DFT results

RuCo3Al4 [No. 123] was studied in vdW-DF2, where its V/N equals 12.9 Å³ per atom. Within MACE-MPA-0 (machine-learned potential), InGa2AlSb4 [No. 38] (biaxially strained by -2% in the (100) plane) is found to have a V/N of 30.5 Å³ per atom. Cu2O3 [No. 43] was studied in DFT (PBEsol) (remark: without LO-TO splitting), where its highest-frequency Γ mode without LO–TO splitting equals 625 cm⁻¹. Mg3Hf3NiPd5 [No. 35] (under 8 GPa) was studied in HSE06 hybrid DFT, where its mean density of states in a window of roughly ±0.4 eV centred on E_F equals 0.434 states/eV per atom. Within vdW-DF3-opt1, CaC6 [No. 166] is found to have a V/N of 10.3 Å³ per atom. Cd2Sn2SSe3 [No. 156] was studied in rMS-RPBEl, where its V/N equals 32.5 Å³ per atom. Within r2SCAN meta-GGA, YTiSb [P4/nmm] is found to have a ΔH_f of -0.88 eV atom⁻¹. ordered ZrTe0.75Se0.25 [No. 5] was studied in r2SCAN meta-GGA (remark: without LO-TO splitting), where its highest-frequency Γ mode without LO–TO splitting equals 229 cm⁻¹. NbPt6Sn [No. 123] was studied in MACE-MPA-0 (machine-learned potential), where its V/N equals 16.4 Å³ per atom. Within DFT (PBEsol), Cd3MgS2Se2 [No. 156] is found to have a harmonic mean of the directional hole effective masses of 0.349 m_e, an arithmetic mean of the Voigt and Reuss shear moduli of 15.75 GPa, a VRH-averaged elastic modulus E of 43.12 GPa, a c11 of 77.54 GPa and a c12 of 46.67 GPa. Within HSE06 hybrid DFT, CuCdAs [No. 186] (remark: without LO-TO splitting) is found to have a highest-frequency Γ mode without LO–TO splitting of 200 cm⁻¹. In the lab, unstrained V2O5 (Pmmn) shows a smallest direct gap of 2.3 eV (powder, diffuse reflectance). Within PBEsol0, orthorhombic V2O5 [No. 59] (+3% biaxial strain in (100), no Poisson relaxation) is found to have a theoretical minimum direct band gap of 4.552 eV. Within rVV10, ZrVS4 [No. 8] (using the ZrMoS4 cell parameters) is found to have a net magnetization of 0.18 Bohr magnetons per atom. Within DFT (PBEsol), Ba4CuZn [P4/mmm] is found to have a mean density of states in a window of roughly ±0.2 eV centred on E_F of 1.098 states/eV per atom, an arithmetic mean of the Voigt and Reuss shear moduli of 10.59 GPa, a VRH-averaged elastic modulus E of 26.19 GPa, a c11 of 38.47 GPa, a c12 of 8.36 GPa and a c13 of 7.71 GPa. ordered Zr1.5Ti0.5Pd [No. 38] was studied in LDA (VWN), where its mean density of states in a window of roughly ±0.4 eV centred on E_F equals 0.788 states/eV per atom. Within DFT (PBEsol), ZnCdSSe [No. 8] (under 1 GPa) (remark: without LO-TO splitting) is found to have a highest-frequency Γ mode without LO–TO splitting of 306 cm⁻¹. Within HSE06+BSE, ScGaAl2N4 [No. 156] (-1% [0001] uniaxial strain) is found to have a ground-state direct-exciton binding energy of 0.354 eV, a lowest dipole-allowed exciton energy of 4.007 eV and a n_BSE(589 nm) of 2.412. Within HSE06 hybrid DFT, RhAg4 [No. 87] (+1.2% [001] uniaxial strain) (remark: without LO-TO splitting) is found to have a highest-frequency Γ mode without LO–TO splitting of 167 cm⁻¹. C15 LaRh2 [No. 227] was studied in RPA@PBEsol (remark: doubtful: it includes the strain energy of another functional's geometry), where its ΔH_f equals -0.62 eV atom⁻¹. Within PET-OMAD-S (machine-learned potential), V6TaMo [No. 123] is found to have an arithmetic mean of the Voigt and Reuss shear moduli of 19.98 GPa, a VRH-averaged elastic modulus E of 57.74 GPa, a c11 of 200.9 GPa, a c12 of 184.7 GPa, a c13 of 139.8 GPa and a c33 of 240.1 GPa. Within r2SCAN meta-GGA, PtNiCu6 [No. 123] is found to have a mean density of states in a window of roughly ±0.2 eV centred on E_F of 0.499 states/eV per atom. Within SevenNet-l3i5 (machine-learned potential), Cs2S2O5 [P1] is found to have a bulk elastic modulus of 12 GPa. CsKTe [No. 166] was studied in MACE-MPA-0 (machine-learned potential) (remark: without LO-TO splitting), where its highest-frequency Γ mode without LO–TO splitting equals 107 cm⁻¹. Within r2SCAN+SOC, BaAgCuAs2 [No. 119] (using the BaMgCuAs2 cell parameters) is found to have a mean density of states in a window of roughly ±0.2 eV centred on E_F of 0.529 states/eV per atom.